RuRhCoAl (P3m1), (11-20) surface, 4.1 Å film by r2SCAN → DOS near E_F (about ±0.2 eV) 0.745 states/eV per atom, spin polarization P close to the Fermi level -30.08 %, largest local spin magnetic moment μ_spin 2.216 μ_B
Ca2Pd6Si (R-3m), (0001) surface, 10.1 Å film by PBEsol → surface energy 1.37 J m-2
Ga2Al3N5 (Imm2) by r2SCAN → bulk modulus K 206 GPa
Sc6SiSe3S2 (C2/m) by PET-OMAD-S (machine-learned potential) → lowest zone-centre optic mode frequency (negative when imaginary) 116.3 cm-1
CaNiAsN (P4/nmm) by PBEsol → cell volume per atom 14.5 Å^3/atom
Mg4Ag2Au4InHg (P2/m) by PET-MAD-S 1.6 (machine-learned potential) → Hill shear modulus 21.50 GPa, aggregate Young's modulus Y (VRH) 59.21 GPa, frequency of the highest optical mode at Γ in the computed cell 255.6 cm-1, energy relative to the composition-weighted average of Mg4Ag6InHg and Mg4Au6InHg in their P2/m forms -39.18 meV atom⁻¹, Poisson's ratio (Voigt–Reuss–Hill average) 0.377, longitudinal sound velocity v_l (polycrystalline) 3.193 km/s
FeRuAl6 (Pmn21) by r2SCAN → threshold energy for strong absorption (10 per micrometer) 1.090 eV, optical reflectivity at a wavelength of 589 nm 46.38 %, optical constant n at 589 nm 4.692, imaginary part of the refractive index at 193 nm 2.623
ZrOTe (P4/nmm), isolated sheet, 1 layer by rVV10 → directionally averaged hole effective mass (harmonic mean) 0.335 m0
ZrReS4, isolated sheet by r2SCAN+SOC → DOS near E_F (about ±0.4 eV) 0.425 states/eV per atom
Ga4Al3As7 (C2), neutral V_Al center (site 2 of 2), 56-atom cell by HSE06 → calculated widest gap in the density of states around E_F 1.668 eV, calculated HOMO-LUMO energy gap ΔE_HL 0.000 eV
Ag2Cu (P-3m1), Li_Ag center (site 1 of 3), 1 in 24 by PBEsol → DOS near E_F (about ±0.4 eV) 0.281 states/eV per atom
pyrite-type PtN2, (001) surface, 12.0 Å film by r2SCAN → surface energy 2.29 J m-2
In3AlO6 (P-6m2), neutral V_O center (next to 4 In), 30-atom cell, from the pure elements by r2SCAN+D3(BJ)-ATM → formation enthalpy 3.98 eV
PbRu2ZrO6 (R3), neutral Zr vacancy, 40-atom cell by r2SCAN → average outward displacement of the defect's nearest neighbors 0.344 Å, largest displacement magnitude among host-lattice atoms 0.440 Å
InGaZnO4 (R3m), Cd_In center, 1 in 4 by LDA → calculated widest gap in the density of states around E_F 1.237 eV, calculated HOMO-LUMO energy gap ΔE_HL 0.000 eV; vs experimental value: undoped InGaZnO4 (R-3m): band gap = 3.27 eV (powder, optical gap)
Cr3Si-type Nb3Si, Ge_Si center, 1 in 8 by PBEsol → substitution energy 0.33 eV
CsHgBrI2 (P21/m), (010) surface, 6.7 Å film by v2-sregTM → IP 6.40 eV
FrHPo (Amm2), (010) surface, 12.5 Å film by HISS → calculated E_gap 0.00 eV
ScZnSn (Pnma) by r2SCAN+D3(BJ)-ATM → cell volume per atom 19.9 Å^3/atom
CoAgCu (C2/m) by PBEsol → lowest zone-centre optic mode frequency (negative when imaginary) 88.68 cm-1
RuAl2 (I4/mmm), (001) surface, 12.6 Å film by WC → calculated E_gap 0.00 eV; vs experimental value: bulk RuAl2 (Fddd): band gap = 0.3 eV (polycrystal, 95% dense, Arrhenius fit of resistivity above 500 K)
Ca4GeP (P4/mmm) by r2SCAN+SOC → DOS near E_F (about ±0.4 eV) 0.358 states/eV per atom
Ba2EuSbO6 (Fm-3m), La substituting for Ba, 1 in 8 by PBEsol → substitution energy -0.89 eV
ZrI2, neutral V_I center (site 2 of 2) in a sheet, 36-atom cell, I-rich by HSE06 (remark: doubtful: it includes the strain energy of another functional's geometry) → formation enthalpy 2.96 eV
Ag2AsOF5 (Imm2), S_O center, 1 in 4 by r2SCAN+D3(BJ)-ATM → calculated widest gap in the density of states around E_F 1.725 eV, calculated HOMO-LUMO energy gap ΔE_HL 1.725 eV
Ge2SnF8, isolated sheet by r2SCAN+rVV10 → IP 7.36 eV
Sc2BiS (R-3m), (11-20) surface, 5.7 Å film by r2SCAN+SOC → E_vac − E_F 3.80 eV
CsCuAs (C2/m), (010) surface, 6.2 Å film by HSE06 (remark: doubtful: this k-mesh is coarse for a metal) → electron affinity 2.85 eV
InSb2Te4 (R-3m), isolated sheet, 1 layer by r2SCAN+D3(BJ) (remark: doubtful) → DOS near E_F (about ±0.2 eV) 0.492 states/eV per atom
Cu4PbGeS4Se2 (Cm) by PBEsol → calculated E_gap 0.00 eV
Ba2ScP2 (C2/c), neutral V_Ba center, 30-atom cell by PBEsol → DOS near E_F (about ±0.4 eV) 0.562 states/eV per atom
Tl2MnSnTe4 (I-42m), (100) surface, 8.4 Å film by HSE06 (remark: not the ground state) → electron affinity 4.38 eV